TbIrSi (Pnma): calculated and measured properties

Volume. Calculations give 17.96 Å³/atom with DFT-r2SCAN and 17.59 Å³/atom with DFT-PBEsol. In the lab it is 17.88 Å³/atom (diffraction).